Calculated properties

Mg₃S₂Se [Cc], neutral Se_{S} center (site 2 of 2), calculated in a cell of 72 atoms
functional: LDA
remark: doubtful: the cell isn't fully relaxed
computed maximum gap around the Fermi energy: 2.713 eV
computed occupied-unoccupied gap: 2.713 eV

LiIO3 [P3], Pb substituting for Li, 1 in 6
functional: r2SCAN+rVV10
computed maximum gap around the Fermi energy: 2.926 eV
computed occupied-unoccupied gap: 0.000 eV
measured: undoped LiIO3 (P63): band gap 4.0 eV (298 K)

Rb4SeTe [R-3m], neutral Se vacancy, 24-atom cell
functional: B3LYP
computed maximum gap around the Fermi energy: 1.716 eV
computed occupied-unoccupied gap: 1.188 eV

WMoSSe₃ [Pmm2], Cl_{S} center, 1 out of 8
functional: evGW0@r2SCAN
remark: doubtful
computed maximum gap around the Fermi energy: 0.568 eV
computed occupied-unoccupied gap: 0.568 eV

skippenite (Bi2Se2Te) [R-3m]
functional: HSE06+D3
computed maximum gap around the Fermi energy: 1.360 eV
computed occupied-unoccupied gap: 1.360 eV
measured: Bi2Se2Te (alloy, R-3m): band gap 0.25 eV (ARPES at 10-80 K)

Na₂TlSbI₆ [R3], Mg_{Na} center (site 1 of 2), 1 out of 8
functional: PBEsol
computed maximum gap around the Fermi energy: 1.685 eV
computed occupied-unoccupied gap: 0.000 eV

HfPt₂S₃Se₃ [P3m1], Br_{S} center (site 1 of 3), 1 out of 12
functional: HSE06+D3(BJ)
remark: doubtful: the moment doesn't fit the electron count, so bands are partly filled on this k-mesh
computed maximum gap around the Fermi energy: 0.466 eV
computed occupied-unoccupied gap: 0.000 eV
total spin magnetic moment of the cell: 0.500 μB
highest spin magnetic moment among all atomic sites: 0.075 μB

La₃BiO₆ [R3̄]
functional: DD-RSH-CAM
computed maximum gap around the Fermi energy: 4.625 eV
computed occupied-unoccupied gap: 4.625 eV

RbKAuP [Ama2], As substituting for P, 1 in 8
functional: LC-ωPBE
computed maximum gap around the Fermi energy: 5.448 eV
computed occupied-unoccupied gap: 5.448 eV

CdZn₃O₄ [Pm], Y_{Zn} center (site 2 of 3), 1 out of 12
functional: mBJ
computed maximum gap around the Fermi energy: 2.017 eV
computed occupied-unoccupied gap: 0.000 eV
measured: CdZn3O4 (alloy, P63mc): band gap 2.46 eV (film, near-band-edge luminescence)

SnPSe3 [P21/c], Si substituting for Sn, 1 in 8
functional: DD-r2SCANH
computed maximum gap around the Fermi energy: 2.494 eV
computed occupied-unoccupied gap: 2.494 eV
measured: undoped SnPSe3 (P21/c): band gap 1.73 eV (single crystal)

Sn3GeS4Se4 [P2/m]
functional: HSE06+D3(BJ)
computed maximum gap around the Fermi energy: 1.215 eV
computed occupied-unoccupied gap: 1.215 eV

CsLiFeS₂ [Cmme], Br_{S} center, 1 out of 12
functional: HISS
computed maximum gap around the Fermi energy: 2.082 eV
computed occupied-unoccupied gap: 2.082 eV
total spin magnetic moment of the cell: 23 μB
highest spin magnetic moment among all atomic sites: 3.571 μB

Na₂ThF₆ [P321], neutral V_{F} center (12-fold site), calculated in a cell of 27 atoms
functional: PBEsol
computed maximum gap around the Fermi energy: 5.316 eV
computed occupied-unoccupied gap: 0.688 eV

CrVMoO7 [P-1], Mn substituting for Cr, 1 in 4
functional: HSE12s
computed maximum gap around the Fermi energy: 3.551 eV
computed occupied-unoccupied gap: 3.551 eV
total spin magnetic moment of the cell: 13 μB
highest spin magnetic moment among all atomic sites: 3.529 μB

Ca₂NiN₂ [I4/mmm], As_{N} center, 1 out of 12
functional: HSE06
computed maximum gap around the Fermi energy: 1.690 eV
computed occupied-unoccupied gap: 1.690 eV
total spin magnetic moment of the cell: 0.000 μB
highest spin magnetic moment among all atomic sites: 1.338 μB

HgMgTe₂ [R3m]
functional: LDA
computed maximum gap around the Fermi energy: 0.494 eV
computed occupied-unoccupied gap: 0.494 eV

rhombohedral KNbO3 [R3m], Mg substituting for Nb, 14.3% Mg
functional: MS2
computed maximum gap around the Fermi energy: 2.444 eV
computed occupied-unoccupied gap: 0.000 eV

KFeMo2O8 [P-3]
functional: r²SCAN
computed maximum gap around the Fermi energy: 1.939 eV
computed occupied-unoccupied gap: 1.939 eV

Cd₇STe₆ [R3m], neutral V_{Te} center (site 6 of 6), calculated in a cell of 42 atoms
functional: PBEsol
computed maximum gap around the Fermi energy: 0.655 eV
computed occupied-unoccupied gap: 0.655 eV

Cs2Tl3Br5 [C2/m], S substituting for Br (next to 2 Tl), 1 in 15
functional: r2SCAN+D3(BJ)
computed maximum gap around the Fermi energy: 1.955 eV
computed occupied-unoccupied gap: 0.742 eV

MgCN₂ [R3̄m], Pb_{Mg} center, x_Pb = 25%
functional: r2SCAN+SOC
computed maximum gap around the Fermi energy: 2.576 eV
computed occupied-unoccupied gap: 2.576 eV

BaTiO3 [Amm2], Zr substituting for Ti, 1 in 8
functional: r2SCAN0
computed maximum gap around the Fermi energy: 4.875 eV
computed occupied-unoccupied gap: 4.875 eV
measured: undoped BaTiO3 (P4mm): band gap 3.3 eV

Rh₂O₃(II), S_{O} center (site 1 of 2), 1 out of 24
functional: PBEsol
computed maximum gap around the Fermi energy: 0.537 eV
computed occupied-unoccupied gap: 0.537 eV
measured: undoped Rh2O3 (corundum, R-3c): optical gap 1.22 eV (298 K, indirect, reflectance)